Simulation summary

Sr2TiSnO6 [#225], (110) in-plane biaxial strain of +0.5% by DFT (PBE) -> density 5.549 g/cm³, mean distance to the nearest neighbour 2.152 Å, shortest distance from O to its first shell of neighbours 1.968 Å, longest distance from O to its first shell of neighbours 2.066 Å, strain normal to the (110) plane -0.337 %
Ga2AlInAsBi3 [#8] by DFT (PBEsol) -> density 6.637 g/cm³, mean distance to the nearest neighbour 2.630 Å, lattice constant a 14.76 Å, lattice constant b 4.406 Å, lattice constant c 7.679 Å, β of the conventional cell 99.89 °
HfMoN2 [P4/mmm] by DFT (PBEsol) -> density 11.80 g/cm³, mean distance to the nearest neighbour 2.144 Å, lattice constant a 3.116 Å, lattice constant c 13.15 Å, mean distance from the Mo site to its 6 nearest neighbours 2.187 Å
PbAl2ZrSe6 [#121] by DFT (PBE) -> density 5.948 g/cm³, mean distance to the nearest neighbour 2.623 Å, lattice constant a 6.736 Å, lattice constant c 10.17 Å, mean distance from the Pb site to its 12 nearest neighbours 3.500 Å
MoP [#109] by DFT (PBE) -> density 7.229 g/cm³, mean distance to the nearest neighbour 2.460 Å, lattice constant a 3.222 Å, lattice constant c 11.23 Å, mean distance from the Mo site to its 6 nearest neighbours 2.465 Å [observed: MoP (P-6m2): density = 7.34 g/cm³]
IrPd [#164] by DFT (PBE) -> density 16.70 g/cm³, mean distance to the nearest neighbour 2.731 Å, lattice constant a 2.756 Å, lattice constant c 13.54 Å, mean distance from the Ir site to its 12 nearest neighbours 2.742 Å
1T-HfS2 by PBE+D3(BJ) -> density 6.243 g/cm³, mean distance to the nearest neighbour 2.536 Å, lattice constant a 3.598 Å, lattice constant c 5.756 Å, mean distance from the Hf site to its 6 nearest neighbours 2.536 Å [observed: density = 6.03 g/cm³ (hexagonal, theoretical density), a = 3.62, c = 5.82 Å (CdI2 type)]
rhombohedral CuScO2 by DFT (PBE) -> density 4.480 g/cm³, mean distance to the nearest neighbour 1.912 Å, lattice constant a 3.244 Å, lattice constant c 17.14 Å, mean distance from the Sc site to its 6 nearest neighbours 2.132 Å [observed: a = 3.223, c = 17.071 Å (3-layer polytype, powder X-ray diffraction)]
1T-TiSSe by rVV10 -> density 4.172 g/cm³, mean distance to the nearest neighbour 2.486 Å, lattice constant a 3.506 Å, lattice constant c 5.941 Å, mean distance from the Ti site to its 6 nearest neighbours 2.514 Å
cubic perovskite BiAlO3 by DFT (PBEsol) -> density 8.913 g/cm³, mean distance to the nearest neighbour 2.032 Å, lattice constant a 3.754 Å, mean distance from the Al site to its 6 nearest neighbours 1.877 Å [observed: BiAlO3 (perovskite, R3c): density = 8.201 g/cm³ (from unit-cell volume)]
AlB7As8 [#44] by PBE+D3(BJ) -> density 3.942 g/cm³, mean distance to the nearest neighbour 1.983 Å, lattice constant a 3.449 Å, lattice constant b 28.31 Å, lattice constant c 6.057 Å, mean distance from the As site to its first shell of neighbours 1.987 Å
SrPbHf2O6 [#125] by DFT (PBEsol) -> density 9.168 g/cm³, mean distance to the nearest neighbour 2.176 Å, lattice constant a 5.724 Å, lattice constant c 8.267 Å